Computed values

[HSE06@PBE] NaSbS2 in R-3m: calculated E_g (direct) = 1.787 eV; vs observed: NaSbS2 (alloy, Fm-3m): smallest direct gap = 2.0 eV (film, optical absorption)
[GW (G0W0 from PBE)] Sr2H3NO6 in P-62m: calculated E_g (direct) = 6.915 eV
[PBE0] ordered Sc0.5Al0.5N in P3m1: calculated E_g (direct) = 5.353 eV
[LAK] BaPbOS in R3m, -2% uniaxial strain along [0001]: calculated E_g (direct) = 2.499 eV
[DFT-LDA] monoclinic Na2CO3: calculated E_g (direct) = 4.293 eV
[PBEsol+D3(BJ)] defect chalcopyrite CdAl2Te4 in I-4, +2% uniaxial strain along [100]: calculated E_g (direct) = 1.702 eV
[DFT (PBE)] ordered Ba0.8Ca0.2O in I4/mmm: calculated E_g (direct) = 2.220 eV
[DFT (PBE)] GeBiSbTe4, 2D sheet, +1% biaxial strain in its plane: calculated E_g (direct) = 0.503 eV
[PBE+D3(BJ)] In3Ga3S2Se4 in Cm, -0.75% biaxial strain in the (001) plane: calculated E_g (direct) = 0.530 eV
[HSE06 hybrid DFT] Ta3VO10 in Pm: calculated E_g (direct) = 2.574 eV
[HSE06@PBE] MgHfSi2O7 in C2: calculated E_g (direct) = 6.636 eV
[DFT (PBE)] Sr2BiTaO6 in Pmm2: calculated E_g (direct) = 2.124 eV
[HSE06@PBE] Pb2ZrSnS6 in Cm: calculated E_g (direct) = 2.367 eV
[HSE06@PBE] ordered W0.5Mo0.5O3 in Imma, at 6 GPa: calculated E_g (direct) = 1.827 eV
[SCAN] Bi2Te2Se, 2D sheet, +0.8% biaxial strain in its plane: calculated E_g (direct) = 1.274 eV
[HSE06 hybrid DFT] SnSi2O6 in C2: calculated E_g (direct) = 5.272 eV
[DFT (PBE)] ordered Mg0.2Cd0.8O in P6_3mc, +3.6% shear strain between [11-20] and [0001] (remark: doubtful: the gap is so narrow that the bands may be crossed or inverted): calculated E_g (direct) = 0.073 eV
[HSE06 hybrid DFT] InAgSi2O6 in I-42m, at 12 GPa: calculated E_g (direct) = 2.975 eV
[GFN1-xTB (tight binding)] ZrTiS2Se2, sheet, +1% uniaxial strain in its plane, at right angles to a shortest lattice vector: calculated E_g (direct) = 0.189 eV
[r2SCAN meta-GGA] MnPO3 in C2/m: calculated E_g (direct) = 3.492 eV
[HSE06@PBE] ordered Cd0.5Zn0.5S0.5Se0.5 in Pmm2, +3.6% uniaxial strain along [010]: calculated E_g (direct) = 1.841 eV; vs observed: Cd0.5Zn0.5S0.5Se0.5 (wurtzite, P63mc): band gap = 2.45 eV (film, 300 K, optical transmission)
[HSE06 hybrid DFT] CaZrO3 in Pm-3m, on the lattice of CaTiO3: calculated E_g (direct) = 5.293 eV
[DFT (PBE)] AlNbO4 in I-4m2: calculated E_g (direct) = 1.860 eV
[mBJ] ScBN2 in R3m: calculated E_g (direct) = 3.665 eV
[r2SCAN meta-GGA] Cd6SSe2Te3 in P3m1: calculated E_g (direct) = 0.524 eV
[PBE0] NaBa2LaTi4O12 in P4/mmm: calculated E_g (direct) = 3.973 eV
[HSE06@PBE] SnPbSSe, 2D sheet: calculated E_g (direct) = 1.166 eV
[DFT (PBE)] β-Sn3N4: calculated E_g (direct) = 0.153 eV; vs observed: Sn3N4 (γ, spinel, Fd-3m): band gap = 1.6 eV (direct, approximate)
[PBE0] Lu4Ti3O12 in R-3: calculated E_g (direct) = 4.996 eV
[HSE06@PBE] β-Si3N4, +2% biaxial strain in the (10-10) plane: calculated E_g (direct) = 5.675 eV; vs observed: unstrained Si3N4 (Fd-3m): band gap = 5.05 eV
[DFT (PBEsol)] Pb2HgS3 in P3m1: calculated E_g (direct) = 0.475 eV
[DFT (PBEsol)] calcite LuBO3 in R-3c, -1% biaxial strain in the (0001) plane: calculated E_g (direct) = 5.311 eV